Simulation summary

[DFT-PBEsol] MnTi₄ (I4/m) (remark: without LO-TO splitting): highest-frequency Γ mode without LO–TO splitting = 282 1/cm
[MACE-MPA-0 (machine-learned potential)] Hg₃MgS₂Se₂ (R3m), with the lattice vectors of MgCd₃S₂Se₂ (remark: without LO-TO splitting): highest-frequency Γ mode without LO–TO splitting = 282 1/cm
[PET-MAD-S 1.6 (machine-learned potential)] Hf₃Rh₂Ta (P4/mmm) (remark: without LO-TO splitting): highest-frequency Γ mode without LO–TO splitting = 179 1/cm
[HSE12s] Fe₃InSn₂ (P6/mmm) (remark: not the ground state; doubtful; without LO-TO splitting): highest-frequency Γ mode without LO–TO splitting = 244 1/cm
[r²SCAN+D4] O₂Zn (Pa3̄), (110) in-plane biaxial strain of +1%, no out-of-plane cell relaxation (remark: without LO-TO splitting): highest-frequency Γ mode without LO–TO splitting = 875 1/cm
[DFT (r2SCAN)] BiPO4 (Cmcm), at 2 GPa (remark: without LO-TO splitting): highest-frequency Γ mode without LO–TO splitting = 1062 1/cm [experimental value: BiPO4 (P21/c) at ambient pressure: highest zone-centre phonon = 1076 cm⁻¹ (FTIR of powder)]
[DFT (r2SCAN)] wurtz-stannite CdCu₂Se₄Si, shear strain of +6.75% between the [100] and [001] directions (remark: without LO-TO splitting): highest-frequency Γ mode without LO–TO splitting = 414 1/cm
[PET-OMat-S (machine-learned potential)] Ge₂NbSn (Pmc2₁) (remark: without LO-TO splitting): highest-frequency Γ mode without LO–TO splitting = 242 1/cm
[DFT-PBEsol] BeHg₆S₂Se₅ (R3m) (remark: without LO-TO splitting): highest-frequency Γ mode without LO–TO splitting = 516 1/cm
[DFT (r2SCAN)] MgSe₄Te₂Zn₅ (P31m) (remark: without LO-TO splitting): highest-frequency Γ mode without LO–TO splitting = 266 1/cm
[DFT-PBEsol] InO₆RuSr₂ (Fm3̄m), with the lattice vectors of Sr₂RuAlO₆ (remark: without LO-TO splitting): highest-frequency Γ mode without LO–TO splitting = 1018 1/cm
[PET-OMAD-S (machine-learned potential)] AgAuSn (P4/nmm) (remark: without LO-TO splitting): highest-frequency Γ mode without LO–TO splitting = 142 1/cm
[DFT-PBEsol] CdHgSe₄Zn₂ (P4̄2m), with the lattice vectors of CdHgZn₂S₄ (remark: without LO-TO splitting): highest-frequency Γ mode without LO–TO splitting = 270 1/cm
[PET-OMat-S+D3(BJ) (machine-learned potential)] LuO₄Sb (I4₁/a) (remark: without LO-TO splitting): highest-frequency Γ mode without LO–TO splitting = 725 1/cm
[DFT (r2SCAN)] MgCdZnSe3 (R3m) (remark: without LO-TO splitting): highest-frequency Γ mode without LO–TO splitting = 297 1/cm
[PET-OMat-S (machine-learned potential)] SrCa2Al2As4 (C2/m) (remark: without LO-TO splitting): highest-frequency Γ mode without LO–TO splitting = 362 1/cm